Simulation summary

When SrAg3Sb2 in C2/m is calculated with r²SCAN, the calculated band gap is 0.00 eV.
We ran r²SCAN on a (102)-oriented surface of Ba2CaO3 in Fddd and found that its surface energy is 0.53 J/m2.
When LuY(PO4)2 in I-4m2 is calculated with r²SCAN, the bulk modulus is 156 GPa.
When Li2MgSiS4 in Pmn21 is calculated with PBE0, the volume is 20.1 Å³/atom.
When Te17Se12 in P1 is calculated with r2SCAN+rVV10, the density is 5.14 g/cm³, the energy above competing phases is 124 meV/atom and the cohesive energy is 2.48 eV/atom.
We ran r²SCAN on ZnAl2S4 in Fd-3m and found that its volume is 17.9 Å³/atom. As measured, it has a volume of 17.88 Å³/atom (diffraction).
When stannite Cu2ZnGeS4 is calculated with derived from AFQMC on cohesion (with the RPA's size correction), the correlation contribution to the cohesive energy is 1.76 eV per atom.
When Na3ScCl6 in P21/c is calculated with HSE06, the calculated band gap is 5.61 eV.
When Hf2Co7 in Fmmm (u: 7.9, double counting: fixed, bands: pbesol, kelvin: 600) is calculated with PBEsol+DMFT at 600 K with U = 7.9 eV and a fixed double counting, paramagnetic, the paramagnet's gap by DMFT is 0.0 eV, the mass enhancement by DMFT is 1.96, the electronic heat capacity coefficient γ by DMFT, per formula unit is 103.3 mJ/(mol K²), the paramagnet's largest lasting local moment along one axis by DMFT is 0.65 μB and the largest instantaneous local moment along one axis by DMFT is 1.54 μB.
We ran r²SCAN on CuCd2AlSe4 in I-42m and found that its bulk modulus is 60 GPa.
When O3-NaTiO2 in R-3m is calculated with r²SCAN, the volume is 10.6 Å³/atom.
When RhPt5 in C2/m is calculated with r²SCAN, the volume is 15.1 Å³/atom.
When PbCu2SeS2 in Cmc21 is calculated with r²SCAN, the density is 5.95 g/cm³, the energy above competing phases is 102 meV/atom, the cohesive energy is 3.49 eV/atom and the states at Fermi level is 0.86 per eV per atom.
We ran r²SCAN on Hf2AlSi2 in P4/mbm and found that its volume is 16.6 Å³/atom.
When Rb3Li2I5 in Imm2 is calculated with r2SCAN+rVV10, the calculated band gap is 4.25 eV.
When cubic Gd2O3 is calculated with r²SCAN, the angle from collinear of the spiral's nearest spins that turn is 90 °.